formula & space group & case & method & remark & result & experiment \\
\hline
Sn₃Ge₃N₈ & R3̄m & +2.25% biaxial (0001) strain at constant perpendicular cell length & SevenNet-0 (machine-learned potential) & - & strain energy 14.53 meV per atom; mean in-plane stress (negative in compression) 8.135 GPa & - \\
In₂NiSn & P3m1 & - & SevenNet-l3i5 (machine-learned potential) & without LO-TO splitting & highest phonon wavenumber at q = 0 (without LO–TO splitting) 197 cm^-1 & - \\
SnSb₂Te₄ & - & free-standing 2D crystal, +1.6% in-plane biaxial strain & LDA & - & strain energy 4.001 meV per atom; mean in-plane 2D stress (positive = tensile) 1.701 N/m & - \\
Y₂Al₂GeSi & C2/m & +1.5% equibiaxial strain in (100) & PET-OMAD-S (machine-learned potential) & - & cell volume per atom 20.0 Å3/atom & - \\
ZnSnS₃ & R3̄ & - & PET-OMat-S+D3(BJ) (machine-learned potential) & - & elastic stiffness coefficient c44 5.90 GPa; isotropic Poisson ratio (VRH) 0.325 & - \\
ZnCu₂ & I4/mmm & - & vdW-DF-C09 & doubtful: it relaxed to a cell whose proportions differ from the given one's by over 8% & cell volume per atom 11.9 Å3/atom & - \\
cadmium(II) selenide & P6₃mc & with the lattice vectors of CdS & PBEsol & - & average nearest-neighbor distance ⟨dNN⟩ 2.526 Å; avg. NN distance at the Se site (4 neighbors) 2.526 Å & - \\
W4SeTe7 & P3m1 & - & rev-vdW-DF2 & doubtful & electron effective mass 0.52 m_e & - \\
LaZrFe₄Si₄ & C2/m & - & SevenNet-0 (machine-learned potential) & - & cell volume per atom 14.9 Å3/atom & - \\
GeSi₂O₆ & C222 & uniaxially strained by +1.6% along [001] & rigid-ion Morse (force field) & - & strain energy 1.054 meV per atom; longitudinal stress in uniaxial tension (+) or compression (−) 1.456 GPa & - \\
chalcopyrite silver aluminum ditelluride & - & +3% axial strain along [100] at fixed cross-section & HSE06 & - & calculated minimum direct band gap 1.967 eV & unstrained AgAlTe2 (I-42d): band gap = 2.3 eV \\
ZnHgTe₂ & P3m1 & - & r²SCAN & - & K0 43 GPa & - \\
In₆Ga₂Se₅S₃ & Pm & -2.4% equibiaxial strain in (001) & r²SCAN+D3(BJ) & - & calculated electronic band gap 1.43 eV & - \\
Hf2SnSiO8 & I-4m2 & -1.5% biaxial strain in the (001) plane & LAK & - & calculated minimum direct band gap 4.334 eV & - \\
CdZnTe₂ & R3m & -2.25% equibiaxial strain in (0001) & LDA & without LO-TO splitting & highest phonon wavenumber at q = 0 (without LO–TO splitting) 186 cm^-1 & - \\
CrTiCN & Pmmm & strained +1.5% in shear between [010] and [001] & r²SCAN & - & magnetization M 0.00 μB per atom & - \\
RhIrAl2 & P4/mmm & - & r²SCAN & - & cell volume per atom 13.3 Å3/atom & - \\
MgCd5S3Se3 & Pm & - & MACE-MPA-0 (machine-learned potential) & - & min. optical phonon freq. at Γ (imag. as negative) 32.24 cm^-1 & - \\
MnFe4 & I4/mmm & +1% biaxial strain in the (001) plane & PBE & doubtful & D(E) averaged from about 0.2 eV below to about 0.2 eV above EF 0.981 states/eV per atom; spin polarization near the Fermi level 6.73 %; maximum site-projected spin moment 2.378 Bohr magnetons; strain energy 2.564 meV per atom; mean in-plane stress (negative in compression) 3.029 GPa & - \\
hexagonal PtSn & - & +2% axial strain along [112̄0] at fixed cross-section & WC & doubtful: it includes the strain energy of another functional's geometry & strain energy 15.57 meV per atom & - \\
PbSrHf₂O₆ & Pmm2 & - & PBEsol & - & calculated electronic band gap 3.23 eV & - \\
lanthanum orthotantalate & P4̄m2 & - & PBE & - & E_f -2.88 eV atom⁻¹ & - \\
Ta₂CSi & R3̄m & - & PBE & - & cell volume per atom 14.1 Å3/atom & - \\
CaTiO3 & Pm-3m & on the lattice of PbTiO3 & PBEsol & doubtful & harmonic mean of the directional hole effective masses 1.172 m_e & - \\